Computed values

NaAgF2 (P63/mmc) / PBEsol+D3(BJ) / calculated band gap: 1.37 eV
Nowotny–Juza LiZnN, +0.5% axial strain in the [111] direction / HSE06@PBE / calculated band gap: 1.90 eV; vs experiment: unstrained LiZnN (F-43m): band gap = 1.91 eV (at an unstated temperature)
BaSrCrTaO6 (F-43m) / mBJ (remark: not the ground state) / calculated band gap: 2.87 eV
Cd6TeSe5 (P31m) / HSE06 / calculated band gap: 1.50 eV
Zr2MoRh (P4/mmm) / r²SCAN / calculated band gap: 0.00 eV
CsRb3Pb4Br12 (Pm) / r²SCAN / calculated band gap: 3.23 eV
NbRu2Ge (Fm-3m) / optB88-vdW / calculated band gap: 0.00 eV
HfTi2SiC4 (P3m1), +1.6% biaxial strain in the (0001) plane, other dimensions held / HSE06 / calculated band gap: 1.52 eV
ordered SrZn2In0.5Ga0.5Ge (Amm2) / PBEsol / calculated band gap: 0.00 eV
NbNiSi (I4/mmm) / HSEsol+SOC / calculated band gap: 0.00 eV
Al2BAs3 (I-4m2), under 2 GPa pressure / LDA / calculated band gap: 0.71 eV
Ba3OSe2 (P-3m1) / HSE06 / calculated band gap: 2.74 eV
Ba2BiTaO6 (R-3), at 10 GPa / mTASK / calculated band gap: 3.29 eV; vs experiment: Ba2BiTaO6 (R-3): band gap = 3.2 eV (film, 40 nm, optical absorption)
TiMoGe2Si2 (Amm2), +2% uniaxial strain along [001] / SOGGA / calculated band gap: 0.00 eV
Ca2Ag (I4/mcm) / HSE06 / calculated band gap: 0.00 eV
Al2NP (Pmc21), under 4 GPa pressure / TASK / calculated band gap: 1.64 eV